Calculated properties

With DFT-PBEsol, we obtain for the (112̄0) facet of ordered In₀.₅Al₀.₅Sb in R3m, No. 160 (t_film = 4.5 Å) an EA of 3.78 eV.
Calculations on the (110) facet of B2 RuHf (t_film = 11.4 Å) with DFT-PBEsol yield an average DOS within approximately ±0.2 eV of the Fermi level of 0.590 states/eV per atom.
Calculations on a neutral Ga monovacancy (site 2 of 3) in AlGa₃In₂Sb₆ in P3m1, No. 156 (36-atom simulation cell) with DFT-PBE (remark: doubtful) yield a total spin magnetic moment of the cell of 0.919 μ_B.
Calculations on a (112̄0) thin film of dicesium oxide (approx. thickness 8 Å, K instead of the outermost Cs) with PBE+D3(BJ) yield an EA of 1.43 eV.
With DFT-PBEsol, we obtain for a sheet of ZrPtSe4 (remark: doubtful: the cell and its end members may not have kept one structure) a mixing energy relative to isostructural PtSe₂ and ZrSe₂ sheets of 98.61 meV/atom.
With DFT (r2SCAN), we obtain for the (111) surface of CaCl2 in Fm-3m (7.6 Å film) (remark: doubtful: it includes the strain energy of another functional's geometry) a surface energy σ of 0.18 J m⁻².
With DFT (r2SCAN), we obtain for IrRu in C2/m, No. 12 a calculated band gap of 0.00 eV.
With PET-OMat-S (machine-learned potential), we obtain for Ga₃PAsSb in P3m1, No. 156 an isotropic shear modulus μ (Hill approximation) of 34.17 GPa, a Hill Young's modulus EH of 84.91 GPa, a single-crystal elastic constant C11 of 103.3 GPa, a single-crystal elastic constant C12 of 30.60 GPa, a single-crystal elastic constant C13 of 28.28 GPa and a single-crystal elastic constant C33 of 113.7 GPa.
With PET-OMAD-S (machine-learned potential), we obtain for PbGeSSe in Pmn2₁, No. 31 a mean atomic volume of 24.1 Å³/atom.
With HSE06@PBE, we obtain for CdMg2ZnO4 in Pm a calculated widest DOS gap near the Fermi level EF of 2.974 eV and a calculated ε(lowest unoccupied) − ε(highest occupied) of 2.974 eV.
Calculations on ScAlSe3 in P3m1 with rev-vdW-DF2 yield a calculated band gap of 1.22 eV.
Calculations on W2MoGe2Si4 in Fmm2 with DFT (r2SCAN) yield an average DOS within approximately ±0.4 eV of the Fermi level of 0.127 states/eV per atom.
Calculations on the (101̄0) facet of AlTa in R3̄m, No. 166 (t_film = 6.7 Å) with DFT-PBE yield a calculated band gap of 0.00 eV. In the lab, bulk AlTa (phase not stated) shows a band gap of 0 eV (metallic, no gap).
With DFT (r2SCAN), we obtain for the (010) facet of Al₃CuPtTi in Amm2, No. 38 (t_film = 3.7 Å) an average DOS within approximately ±0.2 eV of the Fermi level of 0.628 states/eV per atom.
With DFT-PBEsol, we obtain for Ga2Te2Se in Cc a mean atomic volume of 28.9 Å³/atom.
Calculations on the (100) facet of Ga₃As₂Sb in C2, No. 5 (t_film = 6.2 Å) with DFT-PBEsol yield a calculated band gap of 0.20 eV.
With DFT (r2SCAN), we obtain for the (110) surface of Nb2Cr2CN in P4mm (4.3 Å film) an average nearest-neighbour interatomic distance of 2.055 Å, a geometric slab thickness excluding atomic radii of 2.529 Å and a closest atom–atom distance of 1.996 Å.
With MACE-MPA-0 (machine-learned potential), we obtain for ordered CeSi₀.₅Ge₀.₅ in Pmn2₁, No. 31 a mean atomic volume of 23.8 Å³/atom.
With PET-MAD-S 1.6 (machine-learned potential), we obtain for ordered MgSi₀.₅Ge₀.₅N₂ in Pc, No. 7 a mean atomic volume of 11.2 Å³/atom.
With r²SCAN+rVV10, we obtain for the (110) facet of carbon in Fd3̄m, No. 227 (11.4 Å layer with hydrogen surface passivation) an EA of 0.69 eV.
With rev-vdW-DF2, we obtain for a nanosheet of Pb₃SnO₄ in I4mm, No. 107 (1-layer slab) (remark: doubtful) an EA of 2.84 eV.
With r²SCAN+rVV10, we obtain for lanthanum zirconium oxide in Fd3̄m, No. 227 a mean atomic volume of 14.3 Å³/atom. Experimentally, it has a volume of 14.35 Å³/atom (diffraction).
With optB86b-vdW, we obtain for the (11-20) surface of Si2CGe in R3m (6.9 Å film) a calculated band gap of 0.00 eV.
Calculations on the (101̄0) facet of CuAl in R3̄m, No. 166 (t_film = 6.4 Å) with r²SCAN+D3(BJ) yield an average DOS within approximately ±0.2 eV of the Fermi level of 0.300 states/eV per atom.